Cs2O (R-3m): calculated and measured properties

Volume
- calculated, PET-OMat-S (machine-learned potential): 39.15 Å³/atom
- calculated, SevenNet-l3i5 (machine-learned potential): 39.22 Å³/atom
- calculated, MACE-MPA-0 (machine-learned potential): 40.7 Å³/atom
- calculated, HSE06: 37.23 Å³/atom
- calculated, PBE: 39.23 Å³/atom
- calculated, PET-OMAD-S (machine-learned potential): 36.29 Å³/atom
- calculated, AM05: 36.83 Å³/atom
- measured: 33.10 Å³/atom (diffraction)

Band gap
- calculated, PBE0: 2.08 eV
- calculated, PBE+D3(BJ): 0.54 eV
- calculated, LDA: 0.42 eV
- calculated, HSE06@PBE: 1.81 eV
- calculated, PBE0@PBE: 2.50 eV
- calculated, r²SCAN: 0.78 eV
- calculated, HSE06: 1.51 eV
- calculated, GLLB-SC: 3.55 eV
- calculated, PBEsol: 0.54 eV
- calculated, PBE: 0.54 eV
- calculated, PBEsol+D3(BJ): 0.54 eV
- calculated, revPBE: 0.70 eV
- calculated, GW (G₀W₀@PBE): 1.02 eV
- calculated, AM05: 0.77 eV
- measured: 2.0 eV (n-type)

Lattice constant c
- calculated, PBE: 22.48 Å
- measured: 18.99 Å (diffraction)
- measured: 18.819 Å (anti-CdCl2 type)
- measured: 18.967 Å (anti-CdCl2 type)